{"compound": "WC-type tungsten mononitride", "system": "-1% biaxial strain parallel to (0001)", "method": "DFT-LDA", "lattice constant a [Å]": 2.799, "lattice constant c [Å]": 2.878, "density [g/cm³]": 16.83, "mean distance to the nearest neighbour [Å]": 2.163, "shortest distance from N to its first shell of neighbours [Å]": 2.163, "longest distance from N to its first shell of neighbours [Å]": 2.163, "experiment": "unstrained WN (P-6m2): a = 2.89, c = 2.83 Å (diffraction); unstrained WN (hexagonal, P-6m2): density 15940 kg/m³"}
{"compound": "Hf₂TiO₆", "space_group": "Immm", "system": "at a pressure of 4 GPa", "method": "DFT (PBEsol)", "lattice constant a [Å]": 3.509, "lattice constant b [Å]": 4.938, "lattice constant c [Å]": 10.42, "density [g/cm³]": 9.215, "mean distance to the nearest neighbour [Å]": 2.102, "shortest distance from Ti to its first shell of neighbours [Å]": 2.080}
{"compound": "Ga₂AlP₃", "space_group": "Cmc2₁", "system": "+0.8% biaxial strain parallel to (100)", "method": "DFT (PBEsol)", "lattice constant a [Å]": 3.825, "lattice constant b [Å]": 20.11, "lattice constant c [Å]": 6.376, "density [g/cm³]": 3.512, "mean distance to the nearest neighbour [Å]": 2.362, "shortest distance from Ga to its first shell of neighbours [Å]": 2.359}
{"compound": "ErGdNiSb₂", "space_group": "P6₃mc", "method": "PBE+U", "lattice constant a [Å]": 4.426, "lattice constant c [Å]": 14.35}